1. TiZn7 (Fm-3m): AM05 atomic volume 14.1 A^3/atom
2. α-Zn3P2 (P42/nmc), -2.4% uniaxial strain along [001]: r2SCAN meta-GGA atomic volume 18.1 A^3/atom [observed: unstrained Zn3P2 (P42/nmc): volume = 18.59 Å³/atom (diffraction)]
3. Pd6SbTe2 (I4mm), at 2.5 GPa: PET-OMat-S (machine-learned potential) atomic volume 19.1 A^3/atom
4. tantalum tungsten rhenium sulfide TaW2ReS8 (Cm), +1% uniaxial strain along [001]: r²SCAN+D3(BJ) atomic volume 18.1 A^3/atom
5. niobium selenide NbSe2 (P6_3mc), +0.5% uniaxial strain along [11-20]: rev-vdW-DF2 atomic volume 21.7 A^3/atom [observed: unstrained NbSe2 (P-6m2): volume = 21.56 Å³/atom (diffraction)]
6. Zn2Hg2SSe3 (P3m1), +2.4% biaxial strain in the (0001) plane: PBEsol+U atomic volume 25.0 A^3/atom
7. ordered Na0.75Li0.25Se (Amm2): r2SCAN meta-GGA atomic volume 28.2 A^3/atom
8. C12H8O4S4 (C222_1), +1.2% biaxial strain in the (001) plane: r²SCAN+D3(BJ) atomic volume 10.9 A^3/atom [observed: unstrained C12H8O4S4 (C2221): volume = 11.22 Å³/atom (293 K, diffraction)]
9. Fe5PtCoNi3 intermetallic (P4mm), -1.6% biaxial strain in the (001) plane: MACE-MPA-0 (machine-learned potential) atomic volume 11.9 A^3/atom
10. NbV4Ni intermetallic (F-43m): r²SCAN+rVV10 atomic volume 13.8 A^3/atom
11. CaMgAg4Si2S8 (Amm2): r2SCAN meta-GGA atomic volume 22.4 A^3/atom
12. ordered Na0.75Li0.25O (Amm2): DFT (PBEsol) atomic volume 13.8 A^3/atom
13. zirconium cobalt silicide ZrCoSi (Pnma), -3% biaxial strain in the (100) plane: HSE06 hybrid DFT atomic volume 13.9 A^3/atom
14. Ta3Mo2CN4 (P3m1): r²SCAN+SOC atomic volume 10.6 A^3/atom
15. calcium lanthanum silver selenide CaLaAgSe3 (P2_1/m): PET-MAD-S 1.6 (machine-learned potential) atomic volume 27.0 A^3/atom
16. As2SO2 (C2), +4.5% biaxial strain in the (001) plane: PET-MAD-S 1.6+D3(BJ) (machine-learned potential) atomic volume 20.7 A^3/atom